Simulation summary

Task: estimate the vdW-DF result for Sc3VO4Br4 (Fmm2, orthorhombic) (at 3 GPa).
Answer: maximum site-projected spin moment 1.864 μ_B

Task: estimate the HSE06 result for Sr2MnO3 (Immm, orthorhombic) (-0.5% uniaxial strain along [010]) (remark: doubtful: the k-mesh, or the interpolation on it, may be too coarse).
Answer: maximum site-projected spin moment 3.457 μ_B

Q: What does HSE06 give for MnTiF6 (Fm-3m, cubic)?
A: The maximum site-projected spin moment is 4.475 μ_B.

Task: estimate the r²SCAN+rVV10 result for La2InFeO6 (R-3) (on the lattice of La2GaFeO6).
Answer: maximum site-projected spin moment 3.995 μ_B

Q: What does LDA give for CrGeF6 (R-3, rhombohedral)?
A: The maximum site-projected spin moment is 3.728 μ_B.

Q: What does HSE06 give for Ni5Au (P4/mmm)?
A: The maximum site-projected spin moment is 1.117 μ_B.

As measured, MnGa2Se4 (I-4) has an ordered moment of 4.8 μB (for Mn, neutron powder diffraction at 4.2 and 3 K).
Task: estimate the HSE06 result for MnGa2Se4 (I-4, tetragonal).
Answer: maximum site-projected spin moment 4.461 μ_B

Task: estimate the HSE06 result for VCrPt4 (Pmmm) (+3% uniaxial strain along [010], other dimensions held) (remark: doubtful: the cells may be in different spin or electronic states, so their differences needn't come from the stated change).
Answer: maximum site-projected spin moment 3.597 μ_B, E(ε) − E(0) 3.995 meV/atom and uniaxial stress (tension positive) 4.955 GPa

Task: estimate the PBEsol+SOC result for CaRuO4 (I41/a).
Answer: maximum site-projected spin moment 0.970 μ_B and magnitude of the largest atomic orbital magnetic moment 0.052 μ_B

Task: estimate the r²SCAN+rVV10 result for MnHfF6 (R-3, rhombohedral) (remark: doubtful: it relaxed to a cell whose proportions differ from the given one's by over 8%).
Answer: maximum site-projected spin moment 4.434 μ_B

Task: estimate the r²SCAN result for Ag3UO4 (I4/mmm, tetragonal).
Answer: maximum site-projected spin moment 0.840 μ_B

Task: estimate the r²SCAN result for BaSrLaRuO6 (R3, rhombohedral) (+3% uniaxial strain along [11-20], other dimensions held) (remark: not the ground state).
Answer: maximum site-projected spin moment 1.830 μ_B, E(ε) − E(0) 8.508 meV/atom and uniaxial stress (tension positive) 5.799 GPa

Q: What does sX-LDA give for cubic BaFeO3 (Pm-3m) (at 6 GPa)?
A: The maximum site-projected spin moment is 4.406 μ_B.

Task: estimate the HISS result for CrTiSiC3 (P3m1, trigonal).
Answer: maximum site-projected spin moment 2.257 μ_B

Q: What does HSE06 give for RbNa2Ce3S6 (C2/m, monoclinic)?
A: The maximum site-projected spin moment is 0.982 μ_B.

Q: What does HLE17 give for YCoF6 (R-3, rhombohedral) (on the lattice of InCoF6)?
A: The maximum site-projected spin moment is 3.132 μ_B.

In the lab, unstrained FeTaO4 (P42/mnm) shows an ordered moment of 2.96 μB (for Fe, 77 K).
Task: estimate the r²SCAN0 result for FeTaO4 (I-4m2, tetragonal) (-1.2% biaxial strain in the (001) plane).
Answer: maximum site-projected spin moment 4.247 μ_B

Measurements on CuFeO2 (R-3m) find an ordered moment of 4.4 μB (for Fe, by neutron diffraction).
Task: estimate the HISS result for delafossite CuFeO2.
Answer: maximum site-projected spin moment 4.240 μ_B

When Ba2LaRuO6 (P-1) is measured, the ordered moment is 1.96 μB (powder, for Ru, neutron diffraction).
Task: estimate the mBJ result for Ba2LaRuO6 (P-1) (remark: not the ground state).
Answer: maximum site-projected spin moment 2.121 μ_B

Q: What does LDA+U give for MgCd2CoO4 (R3m) (remark: not the ground state)?
A: The maximum site-projected spin moment is 2.664 μ_B.

Q: What does r²SCAN give for Sr2CrNbO6 (C2/m, monoclinic) (+1% uniaxial strain along [010]) (remark: not the ground state)?
A: The maximum site-projected spin moment is 2.484 μ_B, the E(ε) − E(0) is 0.995 meV/atom and the uniaxial stress (tension positive) is 2.608 GPa.

Q: What does HSE06 give for VSe (P6_3/mmc, hexagonal) (-1.6% biaxial strain in the (0001) plane) (remark: not the ground state)?
A: The maximum site-projected spin moment is 2.726 μ_B, the E(ε) − E(0) is 4.834 meV/atom and the ⟨σ_∥⟩ (tension positive) is -2.523 GPa.

Task: estimate the PBEsol+U result for CaMnSi2O6 (R-3, rhombohedral).
Answer: maximum site-projected spin moment 4.642 μ_B

Task: estimate the TASK result for NiZrO3 (R-3).
Answer: maximum site-projected spin moment 1.705 μ_B

Q: What does LDA give for NiCN2 (P-6m2, hexagonal)?
A: The maximum site-projected spin moment is 0.000 μ_B.

In experiments on Fe3O4 (Fd-3m) at ambient pressure, the ordered moment is 3.82 μB (single crystal, for Fe, 298 K, A (tetrahedral) site, 1.2% Ti, room temperature uncertain).
Q: What does HSE06 give for cubic Fe3O4 (at 5 GPa) (remark: doubtful: the run may have ended in a false, metastable or unconverged electronic or spin state)?
A: The maximum site-projected spin moment is 4.006 μ_B.

Q: What does PBEsol+SOC give for Mg2MnI6 (C2/m)?
A: The maximum site-projected spin moment is 4.346 μ_B and the magnitude of the largest atomic orbital magnetic moment is 0.027 μ_B.

Task: estimate the r²SCAN+rVV10 result for FeAuF6 (R-3, rhombohedral) (-0.8% biaxial strain in the (10-10) plane).
Answer: maximum site-projected spin moment 4.005 μ_B, E(ε) − E(0) 0.362 meV/atom and ⟨σ_∥⟩ (tension positive) -0.566 GPa

When LaFeO3 (Pnma) is measured, the ordered moment is 4.6 μB (for Fe).
Task: estimate the HSE06 result for cubic LaFeO3 (Pm-3m).
Answer: maximum site-projected spin moment 4.168 μ_B

Q: What does r²SCAN give for RbIrF6 (R-3m, rhombohedral)?
A: The maximum site-projected spin moment is 1.067 μ_B.

Q: What does HSE06 give for FePdCu2 (P4mm, tetragonal)?
A: The maximum site-projected spin moment is 3.434 μ_B.

Task: estimate the PBEsol+SOC result for Rb2MnI4 (I4/mmm) (-2.25% biaxial strain in the (001) plane).
Answer: maximum site-projected spin moment 4.256 μ_B and magnitude of the largest atomic orbital magnetic moment 0.033 μ_B